With r2SCAN meta-GGA, we obtain for HfRh [P2₁/m, monoclinic] a volume of 17.5 Å³/atom. Experimentally, HfRh (Pm-3m) has a volume of 16.80 Å³/atom (diffraction).
With PET-OMat-S (machine-learned potential), we obtain for PtAl [P3m1, trigonal] a volume of 15.5 Å³/atom.
With DFT (PBEsol), we obtain for Zr₂VMo [Fm3̄m, cubic] (remark: not the ground state) a volume of 18.1 Å³/atom.
Calculations on Sn₄PbS₂Se₃ [Imm2, orthorhombic] (1 GPa) with r2SCAN meta-GGA yield a volume of 26.4 Å³/atom.
Calculations on SiGeSb [P3̄m1, trigonal] with HSE06 hybrid DFT yield a volume of 30.9 Å³/atom.
With MACE-MPA-0 (machine-learned potential), we obtain for Tl₄H₂SeSBr₂ [Pm, monoclinic] a volume of 30.1 Å³/atom.
Calculations on W₂Mo₂Ge₃Si₅ [P4mm, tetragonal] with vdW-DF3-opt1 yield a volume of 14.1 Å³/atom.
With r2SCAN+D3(BJ), we obtain for LuH₂I [R3̄m, rhombohedral] a volume of 16.6 Å³/atom.
Calculations on Cu₂CdSnSeS₃ [Cm, monoclinic] with r2SCAN+D3(BJ)+SOC yield a volume of 21.6 Å³/atom.
With PET-OMat-S (machine-learned potential), we obtain for RbNaMgSe₂ [I4̄m2, tetragonal] a volume of 30.0 Å³/atom.
Calculations on Ca₂Pd₃Ag [R3̄m, rhombohedral] with DFT (PBEsol) yield a volume of 18.9 Å³/atom.
With HSE06 hybrid DFT, we obtain for rocksalt titanium(IV) carbide [Fm3̄m, cubic] (-1% uniaxial deformation along [111]) a volume of 9.9 Å³/atom. As measured, unstrained TiC (Fm-3m) has a volume of 10.13 Å³/atom (diffraction).
With PET-MAD-S 1.6 (machine-learned potential), we obtain for Sr₃Ag₂PdZn₃Ga₃ [Cm, monoclinic] a volume of 23.4 Å³/atom.
With r2SCAN+D3(BJ), we obtain for P₂Se [P2₁/m, monoclinic] (under biaxial strain of -0.75% in the (001) plane) a volume of 20.8 Å³/atom.
With PET-OMAD-S (machine-learned potential), we obtain for MgCd₄Se₅ [R3m, rhombohedral] (under biaxial strain of -2.4% in the (0001) plane) a volume of 27.0 Å³/atom.
Calculations on YCu₂Zn₃ [P6/mmm, hexagonal] with r2SCAN+rVV10 yield a volume of 15.4 Å³/atom.
Calculations on AgCuCdSiTe₄ [I4̄, tetragonal] (under biaxial strain of +2% in the (110) plane) with DFT (PBEsol) yield a volume of 29.5 Å³/atom.
With DFT (PBEsol), we obtain for CdAl4P4Te [R3m] (+2% uniaxial strain along [11-20]) a volume of 22.8 Å³/atom.
With r2SCAN meta-GGA, we obtain for Ga₂AlBP₄ [Amm2, orthorhombic] (-4.5% uniaxial deformation along [010]) a volume of 17.6 Å³/atom.
Calculations on BaSrGa [F4̄3m, cubic] with HSE06 hybrid DFT yield a volume of 43.1 Å³/atom.
Calculations on La₂NiSi₃ [Pmm2, orthorhombic] with HSE06 hybrid DFT yield a volume of 20.8 Å³/atom.
With SevenNet-l3i5 (machine-learned potential), we obtain for Rh₂Ni₄In₂BC [I4/mmm, tetragonal] a volume of 12.7 Å³/atom.
With MS1, we obtain for half-Heusler YPdSb (under biaxial strain of -2.4% in the (001) plane) a volume of 22.8 Å³/atom.
Calculations on AgCuAl₂O₄ [P6̄m2, hexagonal] (under biaxial strain of -1.2% in the (0001) plane) with MACE-MPA-0 (machine-learned potential) yield a volume of 10.7 Å³/atom.